* Ca4O3F2 (C2/m, monoclinic): PBEsol+D3 mean atomic volume 14.8 Å3/atom
* Zr3Ti3Ge2Si (P-62m, hexagonal): DFT (PBEsol) mean atomic volume 17.5 Å3/atom
* SrCaPt2Ge2Si4 (Amm2, orthorhombic): MACE-MPA-0 (machine-learned potential) mean atomic volume 19.1 Å3/atom
* B19 VPt, +4.5% [001] uniaxial strain: DFT (r2SCAN) mean atomic volume 14.3 Å3/atom [expt.: unstrained VPt (P4/mmm): volume = 14.08 Å³/atom (diffraction)]
* zinc oxide (P6_3mc, hexagonal), ε_biax = +0.5% in the (11-20) plane: Tersoff (force field) mean atomic volume 11.9 Å3/atom
* sodium lithium yttrium phosphide (NaLi2YP2) (P-3m1, trigonal): mBEEF mean atomic volume 17.3 Å3/atom
* lanthanum silver gallium sulfide (LaAg2GaS4) (I-4, tetragonal): HSE12s mean atomic volume 25.5 Å3/atom
* TiCoNi (Imma): DFT (r2SCAN) (remark: doubtful) mean atomic volume 12.3 Å3/atom
* potassium lithium zinc selenide (KLiZnSe2) (I-4m2, tetragonal): DFT (r2SCAN) mean atomic volume 23.2 Å3/atom
* Nb-Rh-Pt-Zn compound NbRhPtZn (F222, orthorhombic): DFT (r2SCAN) mean atomic volume 14.9 Å3/atom
* hafnium nickel silicide (HfNi2Si2) (Fmmm, orthorhombic): PET-OMAD-S (machine-learned potential) mean atomic volume 13.3 Å3/atom
* Zr4CN (Cmmm, orthorhombic), ε_biax = +2% in the (010) plane: TPSS mean atomic volume 17.1 Å3/atom
* yttrium cesium oxide (YCsO2) (P6_3/mmc, hexagonal): DFT (PBEsol) mean atomic volume 20.2 Å3/atom
* strontium calcium germanide (SrCa3Ge4) (Cm, monoclinic), +2% [100] uniaxial strain: DFT (PBEsol) mean atomic volume 25.3 Å3/atom
* rubidium indium iodide (Rb3In2I5) (C2/m, monoclinic): hybrid DFT (HSE06) mean atomic volume 48.4 Å3/atom
* indium gold antimonide (InAu2Sb) (R-3m, rhombohedral), +0.8% [1-100] uniaxial strain: HSEsol mean atomic volume 22.2 Å3/atom
* Ge2SeTe (Pmm2): DFT (r2SCAN) mean atomic volume 25.7 Å3/atom
* VClBr3 (Pmn2_1, orthorhombic), at a pressure of 2 GPa: r2SCAN+D3(BJ) mean atomic volume 28.0 Å3/atom
* Ti-Ta-W compound Ti2TaW5 (C2/m, monoclinic), ε_biax = +1.5% in the (001) plane: PET-OMAD-S (machine-learned potential) mean atomic volume 16.0 Å3/atom
* gallium aluminum phosphide (GaAl2P3) (Imm2, orthorhombic), ε_biax = +2% in the (001) plane: GFN1-xTB (tight binding) mean atomic volume 22.2 Å3/atom
* Ti-Au compound TiAu2 (I4/mmm, tetragonal): DFT (PBEsol) mean atomic volume 16.4 Å3/atom [expt.: volume = 16.74 Å³/atom (diffraction)]
* titanium niobium antimonide (TiNb2Sb) (P4_2/mmc, tetragonal): BEEF-vdW mean atomic volume 18.3 Å3/atom
* Ti2MoNi (Cmmm): hybrid DFT (HSE06) mean atomic volume 14.6 Å3/atom
* beryllium cadmium mercury sulfide (BeCdHg3S5) (R3m, rhombohedral): DFT (LDA) mean atomic volume 22.4 Å3/atom
* Pt-Ag-Ga compound Pt2AgGa2 (P-3m1, trigonal): PET-OMat-S (machine-learned potential) mean atomic volume 17.8 Å3/atom
* indium aluminum nitride (InAl3N4) (Pmm2, orthorhombic): hybrid DFT (HSE06) mean atomic volume 11.5 Å3/atom
* BaPtSn3 (I4mm): PET-MAD-S 1.6 (machine-learned potential) mean atomic volume 27.1 Å3/atom
* tin platinum germanide (SnPtGe) (F-43m, cubic): AM05 mean atomic volume 20.2 Å3/atom
* AuAg3 (I4/mmm): AM05 mean atomic volume 16.7 Å3/atom
* Cd7S4Se3 (Imm2, orthorhombic): hybrid DFT (HSE06) mean atomic volume 26.9 Å3/atom
* Ba-In-Ga compound BaInGa3 (I-4m2, tetragonal): r2SCAN+rVV10 mean atomic volume 23.8 Å3/atom
* SnSi2Ge3 (P3m1, trigonal): LAK mean atomic volume 24.8 Å3/atom